Calculated properties

We ran DFT (PBE) on the (11-20) surface plane of Al2NP (space group No. 156) (film thickness 7.0 Å) and found that its electron affinity is 3.80 eV.
We ran optB88-vdW on a nanosheet of ordered PtS0.5Se1.5 (space group No. 6) (2L) (remark: doubtful) and found that its electron affinity is 5.16 eV.
We ran HSE06+D3(BJ) on the (110) surface plane of LaSO (space group No. 64) (film thickness 13.4 Å) and found that its electron affinity is 1.34 eV.
We ran WC on the (100) surface of RbO (space group Immm) (4.2 Å film) and found that its electron affinity is 0.89 eV.
When the (100) surface plane of LiCuBr2 (space group No. 31) (film thickness 6.0 Å) is calculated with DFT-LDA, the electron affinity is 2.74 eV.
We ran DFT-LDA on a (10-10) slab of MgCd2Zn3O6 (film thickness ca. 10 Å, Miller–Bravais indices {11-20} in the hexagonal parent, Hg substitution at the outermost Cd positions) and found that its electron affinity is 5.25 eV.
When the (101) surface plane of Bi2O2Se (space group No. 139) (film thickness 11.1 Å) is calculated with PBE0@PBE, the electron affinity is 2.73 eV.
When the (001) surface plane of rock-salt PbTe (film thickness 9.7 Å) is calculated with optB88-vdW, the electron affinity is 3.99 eV. Experimentally, PbTe (Fm-3m) has an electron affinity of 4.6 eV (photoemission).
We ran PW91 on the (110) surface plane of zinc-blende Si0.5Ge0.5 (4.0 Å layer with hydrogen surface passivation) and found that its electron affinity is 2.79 eV.
We ran DFT (PBEsol) on the (11-20) surface plane of CuPt-ordered GaP0.5As0.5 (space group No. 160) (film thickness 3.9 Å) and found that its electron affinity is 3.76 eV.
We ran SCAN on the (11-20) surface plane of MgPbO3 (space group No. 161) (film thickness 10.8 Å) and found that its electron affinity is 6.18 eV.
When the (100) surface of BiCuSeO (space group P4/nmm) (7.8 Å film) is calculated with HSE06 hybrid DFT, the electron affinity is 3.52 eV.
We ran r2SCAN meta-GGA on the (11-20) surface of HgCdSTe (space group P3m1) (4.4 Å film) and found that its electron affinity is 3.68 eV.
We ran DFT (PBEsol) on the (010) surface plane of Pb6SSe2Te3 (space group No. 12) (film thickness 13.2 Å) and found that its electron affinity is 4.02 eV.
When the (100) surface of Ga2Al3Sb5 (space group C2) (9.7 Å film) is calculated with DFT (PBEsol), the electron affinity is 4.11 eV.
When the (100) surface plane of Ag2HgSiTe4 (space group No. 121) (film thickness 6.3 Å) is calculated with r2SCAN meta-GGA, the electron affinity is 4.14 eV.